[r²SCAN] IrCo₄Ni₂ [R3m] (remark: doubtful: it includes the strain energy of another functional's geometry): E_f = 0.1 eV/atom
[GFN1-xTB (tight binding)] TiO [P-62m]: cell volume per atom = 10 Å3/atom [experiment: TiO (Fm-3m): volume = 9.11 Å³/atom (diffraction)]
[DFT-LDA] Heusler MnFe₂Si, (001) plane strained biaxially by +1.5%: net magnetic moment μ = 0.7 μ_B/atom [experiment: unstrained MnFe2Si (Fm-3m): saturation moment per atom = 0.4625 μB (2 K, spontaneous magnetization)]
[DFT-LDA] Sn₃S₂Te₄ [P3m1]: density of electronic states g(E) within roughly 0.2 eV on either side of the Fermi level = 0.449 states/eV per atom